- NbPd<sub>2</sub> (Immm), external pressure of 9 GPa: DFT (PBEsol) volume 15 Å³ per atom
- CdGeO<sub>3</sub> (R-3c), external pressure of 20 GPa: rSCAN electron effective mass 0.24 electron masses
- SrBi<sub>2</sub>O<sub>6</sub> (P-31m), uniaxially strained by +2% along [11-20]: GW (G₀W₀@r2SCAN) onset of strong absorption (10 per μm) 3.626 eV, reflectance at 589 nm 12.05 %, refractive index at 589 nm 2.064, extinction coefficient at 589 nm 0.000, refractive index at 193 nm 2.066, extinction coefficient at 193 nm 0.575
- MgZnLa<sub>2</sub>In<sub>2</sub> (Immm): optB86b-vdW density of states within about 0.2 eV of the Fermi level 1.024 states/eV per atom
- SrPb<sub>2</sub>Te<sub>3</sub> (P-3m1): r2SCAN meta-GGA formation energy -1.0 eV per atom
- RuNi<sub>6</sub>Pd<sub>2</sub> (Immm): DFT (PBEsol) volume 12 Å³ per atom
- β1-potassium hexafluorouranate(IV): mBEEF (remark: doubtful: it includes the strain energy of another functional's geometry) formation energy -3.5 eV per atom
- Mg<sub>2</sub>HgZnS<sub>4</sub> (R3m): vdW-DF-cx volume 23 Å³ per atom
- corundum-type Mg<sub>4</sub>Ta<sub>2</sub>O<sub>9</sub> (P-3c1), +3% equibiaxial strain in (11-20): DFT (PBEsol) electron effective mass 1.37 electron masses
- Li2MgSiS4 (I-4): PET-MAD-S 1.6 (machine-learned potential) formation energy -1.4 eV per atom
- ZnSnO3 (R32): DFT (PBEsol) lowest optical phonon at the zone centre (negative if imaginary) 95.05 cm⁻¹
- Na6PO5Br (F-43m): MACE-MPA-0 (machine-learned potential) volume 17 Å³ per atom
- Zr<sub>5</sub>As<sub>4</sub> (P6<sub>3</sub>/mcm), same cell size and shape as Zr<sub>5</sub>Sb<sub>4</sub>: rSCAN density of states within about 0.4 eV of the Fermi level 0.603 states/eV per atom
- Na<sub>2</sub>ZnSiSe<sub>4</sub> (I-4): TASK electron effective mass 0.43 electron masses
- Fe<sub>2</sub>PdPtTe<sub>8</sub> (C2/m): DFT-LDA density of states within about 0.4 eV of the Fermi level 0.751 states/eV per atom, spin polarisation near the Fermi level -28.24 %, largest spin moment on one atom 0.668 μB
- C<sub>10</sub>H<sub>4</sub>F<sub>2</sub>O<sub>2</sub>Te (Pnma): r2SCANh computed band gap 3.7 eV
- Pt<sub>2</sub>NiAl<sub>3</sub> (R3m): r2SCAN meta-GGA formation energy -0.7 eV per atom
- TaMn<sub>2</sub>In (P4/mmm), ferromagnetic (001) planes stacked antiferromagnetically: DFT (PBEsol) density of states within about 0.4 eV of the Fermi level 1.555 states/eV per atom, largest spin moment on one atom 0.000 μB, energy relative to the ferromagnetic start 118.4 meV per Mn atom
- CS2 (P42/mnm), at 0.5 GPa: PBEsol+D3(BJ) elastic constant C33 17.12 GPa, elastic constant C44 5.48 GPa, Poisson's ratio (Hill average) 0.379
- Co<sub>2</sub>Ni<sub>3</sub>Al<sub>3</sub> (Amm2), external pressure of 7.5 GPa: DFT (PBEsol) volume 11 Å³ per atom
- Ti<sub>2</sub>InAl (P4/mmm): DFT-LDA density of states within about 0.2 eV of the Fermi level 0.863 states/eV per atom, mean Fermi velocity 3.029 10⁵ m/s
- TiPtRu<sub>2</sub>Si<sub>4</sub> (Pm): LAK (remark: doubtful: it includes the strain energy of another functional's geometry) formation energy -0.6 eV per atom
- HfWV2C4 (C2/m): DFT (PBEsol) bulk modulus 307 GPa
- stibnite Sb2S3 (Pnma): HSE06+D3 volume 25 Å³ per atom; vs experimental value: volume 24.37 Å³/atom (diffraction)
- Nb<sub>3</sub>Mn<sub>8</sub>Zn (P3m1): HSE06 hybrid DFT computed band gap 0.0 eV
- RbBaRhF<sub>6</sub> (F-43m): MN15-L (remark: doubtful) hole mass (harmonic mean over directions) 6.386 m_e
- C<sub>7</sub>H<sub>6</sub>N<sub>4</sub>O (P-1): r2SCAN+D3(BJ) formation energy 0.1 eV per atom
- C<sub>3</sub>H<sub>20</sub>N<sub>4</sub>S<sub>10</sub> (Fmm2), external pressure of 1 GPa: r2SCAN+D3(BJ) longest distance from S to its first shell of neighbours 1.722 Å, change in volume -6.812 %
- In<sub>2</sub>Sc<sub>3</sub>N<sub>5</sub> (R3m), same cell size and shape as In<sub>2</sub>Ga<sub>3</sub>N<sub>5</sub>: DFT (PBEsol) computed band gap 1.3 eV
- InAl<sub>5</sub>SbAs<sub>5</sub> (P3m1): r2SCAN+D3(BJ) computed smallest direct gap 1.029 eV
- ScSiGe (Cmcm): PET-MAD-S 1.6 (machine-learned potential) (remark: without LO-TO splitting) highest zone-center phonon 343 cm⁻¹
- BaScB2O6 (R-3), +2% uniaxial strain along [1-100]: r2SCAN meta-GGA volume 13 Å³ per atom